Computed values

monoclinic SiSCl2 (C2/m), on the lattice of SiSBr2 by vdW-DF (remark: doubtful) => density of states N(E) averaged over approximately E_F ± 0.2 eV 0.412 states/eV per atom
monoclinic Mn2SeTe (P2/m), +1.5% uniaxial strain along [001] by rSCAN => largest on-site spin moment 4.279 Bohr magnetons
rhombohedral nitrate of potash (R32) by PET-MAD-S 1.6+D3(BJ) (machine-learned potential) => average volume per atom 16.8 Å³/atom; vs experiment: KNO3 (R3m): volume = 15.04 Å³/atom (123 K, diffraction)
orthorhombic Hf2ZrCrN4 (Pmm2) by MACE-MPA-0 (machine-learned potential) => softest optical mode frequency at q = 0 (negative if unstable) 85.41 cm^-1
monoclinic soda ash (C2/m), +1.5% biaxial strain in the (001) plane by r2SCAN (remark: doubtful) => hole effective mass m_h* harmonically averaged over directions 3.306 m₀
tetragonal CaCu2O2 (I4_1/amd), on the lattice of SrCu2O2 by PBE (remark: without LO-TO splitting) => highest Γ-point phonon frequency 522 cm^-1
CSiO4 (I41md), -1.2% uniaxial strain along [110] by PBEsol+D3 => CBM effective mass 0.51 m₀
cubic SrRuO3 (Pm-3m) by vdW-DF-C09 => magnetic moment 0.27 μB per atom; vs experiment: SrRuO3 (GdFeO3-type orthorhombic perovskite, Pnma): saturation moment per atom = 0.32 μB (approximate)
orthorhombic Li4BaPrCr8 (Ima2) by PBE => heat of formation 0.74 eV per atom
Sn2Si3Ge5 (Imm2), +2% biaxial strain in the (001) plane, other dimensions held by PBEsol => theoretical energy gap 0.00 eV
tetragonal Ba2ZrHfO6 (P4/mmm) by PBE => static dielectric constant ε_0 57.9
HfSi5C5Sn (P3m1) by PET-OMat-S (machine-learned potential) => C44 99.21 GPa, Poisson's ratio ν_H in the Hill approximation 0.186, v_L (polycrystal) 7.769 km s⁻¹, transverse elastic wave velocity in the polycrystal 4.827 km s⁻¹, Θ_D (elastic) 670.8 K
tetragonal YSc2AlN4 (I4/mmm) by PET-OMAD-S (machine-learned potential) => softest optical mode frequency at q = 0 (negative if unstable) -222.0 cm^-1
defect chalcopyrite cadmium gallium telluride, +0.75% uniaxial strain along [001] by PBE => average volume per atom 33.5 Å³/atom; vs experiment: unstrained CdGa2Te4 (I-4): volume = 31.32 Å³/atom (diffraction)
rock-salt cobalt monohydride by PBE => magnetic moment 0.59 μB per atom
triclinic Zn4SnGeSi2N8 (P1) by vdW-DF-cx => CBM effective mass 0.22 m₀
cubic LiCa2Al (Fm-3m) by PBE => average volume per atom 27.4 Å³/atom
wurtzite magnesium telluride by PBE => C33 55.64 GPa, C44 10.59 GPa
rhombohedral magnesium metastannate (R32), -1.2% uniaxial strain along [11-20] by LDA => strain energy 1.158 meV atom⁻¹, uniaxial stress (+ tensile, − compressive) -2.746 GPa
orthorhombic NaZnHCl2 (Pmmm) by PET-OMat-S (machine-learned potential) => average volume per atom 17.7 Å³/atom
Fe2CoPd (Cmmm), +2% biaxial strain in the (010) plane, other dimensions held by PBEsol (remark: doubtful) => strain energy 11.38 meV atom⁻¹
monoclinic Ti2V2Si3Ge (Pm), -2.4% uniaxial strain along [100] by r2SCAN => density of states N(E) averaged over approximately E_F ± 0.2 eV 0.633 states/eV per atom, strain energy 7.611 meV atom⁻¹, uniaxial stress (+ tensile, − compressive) -7.088 GPa
monoclinic Li6Hf2O7 (C2/c), +2.4% uniaxial strain along [100] by SevenNet-0+D3(BJ) (machine-learned potential) => average volume per atom 10.3 Å³/atom
TaSnSe4, atomically thin sheet by PBE => work function φ 5.19 eV